* ZrHf5S3 [R3]: DFT-PBEsol bulk modulus 142 GPa
* Cu3Ag2Pt [R3m]: PET-OMat-S (machine-learned potential) elastic constant C44 33.47 GPa, Poisson's ratio (Hill average) 0.350, longitudinal speed of sound in a polycrystal 4.104 km/s, transverse speed of sound in a polycrystal 1.972 km/s, elastic Debye temperature 270.2 K
* (110) Al3CuAg4 surface [P2/m], 12.3 Å film: DFT-PBEsol work function 4.58 eV
* ilmenite-type MgGeO3 [R-3], Ru substituting for Mg, 1 in 8: DFT-HSE06 lattice constant a 4.936 Å, lattice constant c 13.84 Å, mean distance from the doped site to its 6 nearest neighbours 2.118 Å, change in volume per atom 0.628 %
* (001) BiSn2Au6 surface [C2/c], 3.5 Å film: DFT-HSE06 computed band gap 0.00 eV
* MnSc2Mg2S6, (110)-oriented slab, about 10 Å thick (on the ordered crystal's own axes): HISS ionization energy 6.23 eV
* monoclinic gallium(III) sulfide: DFT-HSE06 computed widest gap near the Fermi level 2.922 eV, computed gap between filled and empty levels 2.922 eV; vs measured: band gap = 3.05 eV (monoclinic, single crystal, 300 K, thermoreflectance)
* Pb2Cd2SnSe5 [R-3m], (100) surface, 10.7 Å film: DFT-r2SCAN computed band gap 0.35 eV